Computed values

Formula	Symmetry	System	Method	Result	experiment
CrNiTe2	P-3m1	-	SevenNet-l3i5 (machine-learned potential)	min. optical phonon freq. at Γ (imag. as negative) 86.60 cm⁻¹	-
ordered Hf0.5Zr0.25Ti0.25Si	Pm	-	PBE	E_form -0.8 eV atom⁻¹	-
PdCoOSe	R3m	+1.5% uniaxial strain along [0001], other dimensions held	r2SCAN	electronic DOS in a window of about ±0.2 eV centered on the Fermi energy 0.495 states/eV per atom; average Fermi velocity 2.636 10⁵ m/s	-
wurtzite BeTe	-	-	PBEsol	min. optical phonon freq. at Γ (imag. as negative) 65.34 cm⁻¹	-
LaMnCo	Imma	-	PET-OMat-S (machine-learned potential)	Voigt–Reuss–Hill shear modulus 20.28 GPa; VRH-averaged elastic modulus E 54.84 GPa	-
ordered Hf0.5Ti0.5O2	Pmmm	+6.75% shear strain between [100] and [001]	PBEsol	direction-averaged hole mass m_h (harmonic mean) 2.396 mₑ; total energy per atom referenced to zero strain 16.55 meV atom⁻¹; τ_shear 6.887 GPa	-
CuInSe2	P-4m2	+1% biaxial strain in the (001) plane	r2SCAN	out-of-plane strain normal to (001) -1.336 %	-
TiNbVN3	Imm2	+1.5% biaxial strain in the (100) plane	LDA	electronic DOS in a window of about ±0.2 eV centered on the Fermi energy 0.555 states/eV per atom; total energy per atom referenced to zero strain 8.192 meV atom⁻¹; average in-plane stress (tensile positive) 9.442 GPa	-
RuIr	P4/mmm	+1.5% biaxial strain in the (001) plane	PW91	electronic DOS in a window of about ±0.2 eV centered on the Fermi energy 0.991 states/eV per atom; average Fermi velocity 6.507 10⁵ m/s; total energy per atom referenced to zero strain 11.11 meV atom⁻¹; average in-plane stress (tensile positive) 8.398 GPa	-
ordered Sn0.25Si0.25Ge0.5	P-4m2	-	rVV10	cell volume per atom 26 Å3/atom	-
HfTa2Mo3C6	Pm	+5.4% shear strain between [001] and [010]	PBEsol	nearest-neighbor distance averaged over all atoms 2.131 Å; shortest bond length from Ta to its first coordination sphere 2.123 Å; longest Ta bond length in the first coordination shell 2.286 Å	-
NaSn3	Pm-3m	+2.4% uniaxial strain along [001]	MACE-MPA-0 (machine-learned potential)	min. optical phonon freq. at Γ (imag. as negative) 26.14 cm⁻¹	-
Mn5Pt2Pd3	P2/m	-	r2SCAN	electronic DOS in a window of about ±0.2 eV centered on the Fermi energy 0.239 states/eV per atom; spin polarization near the Fermi level -2.12 %; largest on-site spin moment 4.148 μ_B	-
ordered ZnS0.6Te0.4	C2	+2% uniaxial strain along [010]	PET-OMat-S (machine-learned potential)	cell volume per atom 24 Å3/atom	-
Ru2NiAl	Fm-3m	at 6 GPa	SevenNet-l3i5 (machine-learned potential)	cell volume per atom 13 Å3/atom	-
stishovite (SiO2)	-	+2.4% uniaxial strain along [110]	non-SCC DFTB (tight binding)	cell volume per atom 8 Å3/atom	unstrained SiO2 (P42/mnm): volume = 7.76 Å³/atom (diffraction)
rock-salt InN	Fm-3m	-	PBE	K_0 160 GPa	bulk modulus = 170 GPa
ordered In0.5Al1.5O3	Cm	+1% biaxial strain in the (001) plane, other dimensions held	PW91	direction-averaged hole mass m_h (harmonic mean) 3.402 mₑ	-
ordered CdS0.25Se0.5Te0.25	Pm	+0.75% uniaxial strain along [010]	HSE06@PBE	calculated direct band gap 0.984 eV	-
Sb2STe2	R3m	-0.5% biaxial strain in the (0001) plane	HSE06@PBE	calculated direct band gap 0.690 eV	-
Mg2Sn	Fm-3m	on the lattice of Mg2Pb	vdW-DF-cx	electronic DOS in a window of about ±0.2 eV centered on the Fermi energy 0.071 states/eV per atom	-
NbP	I4_1md	+1.5% biaxial strain in the (110) plane	PET-MAD-S 1.6 (machine-learned potential)	total energy per atom referenced to zero strain 8.091 meV atom⁻¹; average in-plane stress (tensile positive) 5.383 GPa	-
Al2NP	P3m1	-1.2% biaxial strain in the (10-10) plane	PBEsol	lattice constant c 5.708 Å; calculated density 2.788 g/cc; nearest-neighbor distance averaged over all atoms 2.012 Å; shortest bond length from N to its first coordination sphere 1.887 Å; longest N bond length in the first coordination shell 2.064 Å; out-of-plane strain normal to (10-10) 1.018 %	-
Fe2RuNi2	R-3m	-	LDA	electronic DOS in a window of about ±0.2 eV centered on the Fermi energy 1.213 states/eV per atom; spin polarization near the Fermi level -17.99 %; largest on-site spin moment 2.044 μ_B	-